{"compound": "gamma-TiAl", "space_group": "P4/mmm", "system": "uniaxial strain ε = -1% along [100]", "method": "EAM (force field)", "mean atomic volume [Å3/atom]": 16.7}
{"compound": "ordered Ge0.5Si2.5N4", "space_group": "Pm", "system": "+1% (010) biaxial strain", "method": "GFN1-xTB (tight binding)", "mean atomic volume [Å3/atom]": 11.7}
{"compound": "2H-TaS2", "space_group": "P63/mmc", "method": "r2SCAN+D3(BJ)-ATM", "mean atomic volume [Å3/atom]": 19.8, "lab value": "volume = 19.18 Å³/atom (diffraction)"}
{"compound": "WO3", "space_group": "P4/nmm", "method": "r²SCAN", "mean atomic volume [Å3/atom]": 13.9, "lab value": "volume = 13.83 Å³/atom (diffraction)"}
{"compound": "Ga3P2As", "space_group": "P3m1", "system": "at 4 GPa", "method": "GFN1-xTB (tight binding)", "mean atomic volume [Å3/atom]": 21.7}
{"compound": "CuPt-type In0.5Ga0.5As", "system": "+1% (0001) biaxial strain", "method": "PET-OMAD-S (machine-learned potential)", "mean atomic volume [Å3/atom]": 25.9}
{"compound": "φ-AgIn2", "space_group": "I4/mcm", "method": "GGA-PBE", "mean atomic volume [Å3/atom]": 23.7, "lab value": "volume = 22.17 Å³/atom (diffraction)"}
{"compound": "Ru4Cu3Al3", "space_group": "C2/m", "method": "GGA-PBEsol", "mean atomic volume [Å3/atom]": 12.8}
{"compound": "Lu3Sc5Te", "space_group": "P-62m", "method": "r²SCAN", "mean atomic volume [Å3/atom]": 25.9}
{"compound": "C11b HfPd2", "system": "+1.6% (001) biaxial strain", "method": "PET-OMAD-S (machine-learned potential)", "mean atomic volume [Å3/atom]": 16.8}
{"compound": "ordered Sn0.0625Ge0.3125Si0.625", "space_group": "P1", "system": "uniaxial strain ε = -3.6% along [010]", "method": "GGA-PBEsol", "mean atomic volume [Å3/atom]": 21.2}
{"compound": "TiS", "space_group": "Fm-3m", "method": "GGA-PBE", "mean atomic volume [Å3/atom]": 15.3, "lab value": "TiS (R-3m): volume = 14.86 Å³/atom (diffraction)"}